DFT results

Sr6TiMnSn2O14 (Amm2) by BEEF-vdW (remark: doubtful: it includes the strain energy of another functional's geometry) -> mixing enthalpy with respect to I4mm Sr3MnSnO7 and I4mm Sr3TiSnO7 -5.858 meV per atom
Mn2TiS4(010) surface (C2/m), 8.2 Å thick by HSE03 (remark: doubtful: it includes the strain energy of another functional's geometry) -> surface energy 0.12 J m⁻²
tetragonal BiOCl by rev-vdW-DF2 -> direction-averaged hole mass mh (harmonic mean) 1.159 m0
Nb4Ir3Rh (Pmmm), V_{Ir}× (next to 2 Ir, 8 Nb and 2 Rh), 32-atom supercell, referenced to the pure elements by SOGGA (remark: doubtful: it includes the strain energy of another functional's geometry) -> defect formation enthalpy ΔHf 3.74 eV
Co2ZnSi (Fm-3m) by MACE-MPA-0 (machine-learned potential) -> bulk modulus B0 209 GPa
Mg2Cd5STe6 (Cm), V_{Te}× (site 1 of 6), 28-atom host supercell by r2SCAN meta-GGA -> calculated largest energy gap near the Fermi level 1.536 eV, calculated ε(lowest unoccupied) − ε(highest occupied) 1.536 eV
CuI3 (P-1), neutral I vacancy (site 3 of 3), 32-atom cell, Cu-rich by r2SCAN meta-GGA -> defect formation enthalpy ΔHf 0.32 eV
Mo2SSe2Te, Sb substituting for Se (site 2 of 2) in a sheet, 1 in 12 by PET-OMat-S (machine-learned potential) -> substitution energy E_sub 1.36 eV
bcc V, Na_{V}, 1-in-32 replacement by PET-MAD-S 1.6 (machine-learned potential) -> substitution energy E_sub 3.63 eV
lapieite (CuNiSbS3), (010) facet, 11.1 Å thick by optB86b-vdW (remark: doubtful: it includes the strain energy of another functional's geometry) -> surface energy 0.79 J m⁻²
Hf3Cu (P4/mmm), Ni_{Cu}, 1-in-8 replacement by GGA-PBEsol -> substitution energy E_sub -0.58 eV
NaMnO4 (P21/c) by r2SCAN meta-GGA -> a-axis length 5.681 Å, b 8.347 Å, cell length c 8.904 Å; vs observed: a = 5.73 Å (single crystal, single-crystal X-ray diffraction, on the paper's own axes)
Li2Ti6O13 (C2/m), Ta_{Ti} (site 2 of 3), 1-in-12 replacement by r2SCAN+D3(BJ)-ATM -> net spin magnetization integrated over the cell 1 Bohr magnetons, highest spin magnetic moment among all atomic sites 0.209 Bohr magnetons
Zn2CdTe3(100) surface (Cmc2_1), 6.6 Å thick by HISS -> CBM depth below vacuum 3.16 eV
β1-Cu3Al (Fm-3m), Au substituting for Al, 1 in 8 by r2SCAN meta-GGA -> D(E) averaged from about 0.4 eV below to about 0.4 eV above EF 0.259 states/eV per atom
FeRhPd(100) surface (P4/nmm), 6.7 Å thick by PET-OMat-S (machine-learned potential) -> surface energy 2.00 J m⁻²